DFT results

[r2SCAN with independent particles and HSE06's gap, at 589 nm] trigonal Hf2(CN2)N2 [#164], gap: HSE06, wavelength: 589, thickness: 500: refractive index at 589 nm, if that lies below the direct gap = 2.47, birefringence at 589 nm, if that lies below the direct gap = 0.386
[r²SCAN] monoclinic Na3CdRh8O16 [#6]: largest atomic moment = 0.29 μB, magnetisation = 0.12 T, size of the spin polarisation at Fermi level = 83 %, lead of parallel spins over the best other order = 5 meV per magnetic atom
[r²SCAN] orthorhombic Ni3RhSi2 [#26]: density = 8.09 g/cm³, energy above competing phases = -3 meV/atom, cohesive energy = 5.42 eV/atom, states at Fermi level = 0.29 per eV per atom
[r²SCAN] orthorhombic Ba5P2O2 [#46]: density = 4.62 g/cm³, energy above competing phases = 10 meV/atom, cohesive energy = 4.43 eV/atom
[PBEsol] tetragonal Ti3Pd5 (110) surface [#123]: work function = 4.45 eV
[r2SCAN+rVV10] 6R-CaSi2 [R-3m]: energy of formation = -0.44 eV/atom; vs lab value: formation enthalpy = -113.4 kJ/mol (6-layer polytype, powder, 298 K, Knudsen effusion mass spectrometry and microbalance)
[r²SCAN] hexagonal Hf2S (dihafnium sulfide) [#194], (0001) facet: work function = 4.93 eV
[HSE06] monoclinic CoAl31Bi16Sb16 [#5]: calculated band gap = 0.00 eV